Calculated properties

Task: estimate the DFT-PBEsol result for Nb3Al3C5 [No. 194].
Answer: cell volume per atom 11.0 A^3/atom

Task: estimate the DFT-PBEsol result for Li4NiPdAs4 [No. 12].
Answer: DOS near EF (about ±0.2 eV) 0.195 states/eV per atom

Task: estimate the optB86b-vdW result for Ag [Fm-3m].
Answer: K0 107 GPa
In experiments on it, the bulk modulus is 100.7 GPa (fcc).

Task: estimate the rev-vdW-DF2 result for TaMoSe2Te2 [P-6m2] (+2.4% uniaxial strain along [1-100]).
Answer: calculated bandgap energy 0.00 eV

Task: estimate the HSE06@PBE result for cesium tin(IV) iodide [No. 225].
Answer: calculated bandgap energy 0.96 eV

Task: estimate the DFT-PBE result for Zr3GeO8 [No. 121] (uniaxial strain ε = -2% along [110]).
Answer: cell volume per atom 11.1 A^3/atom
In experiments on unstrained Zr3GeO8 (I-42m), the volume is 10.91 Å³/atom (diffraction).

Task: estimate the DFT (r2SCAN) result for V2MoS6 [P42/mnm] (at 15 GPa).
Answer: cell volume per atom 16.0 A^3/atom

Task: estimate the DFT-PBE result for cubic perovskite barium titanate.
Answer: formation enthalpy -3.06 eV atom⁻¹
In experiments on BaTiO3 (P4mm), the formation enthalpy is -1659.8 kJ/mol (298 K).

Task: estimate the DFT-PBE result for ScInCd2Al2O8 [No. 6].
Answer: cell volume per atom 12.4 A^3/atom

Task: estimate the DFT-PBEsol result for TaTiMoP3 [No. 156].
Answer: DOS near EF (about ±0.2 eV) 0.383 states/eV per atom, direction-averaged Drude plasma frequency 1.966 eV, intraband plasma frequency ωp (E ∥ ab) 1.739 eV, Drude plasma frequency for light polarized along c 2.355 eV, direction-averaged ρλ 30.28 10⁻¹⁶ Ω m² and ρ0λ within the basal plane 37.65 10⁻¹⁶ Ω m²

Q: What does DFT (r2SCAN) give for Ti2SiC [P-6m2]?
A: The DOS near EF (about ±0.2 eV) is 0.340 states/eV per atom and the Fermi-surface average of vF is 4.503 10⁵ m/s.

Q: What does DFT (LDA) give for Ti3MoSi4 [No. 47] (ε_biax = -2.25% in the (010) plane)?
A: The cell volume per atom is 13.6 A^3/atom.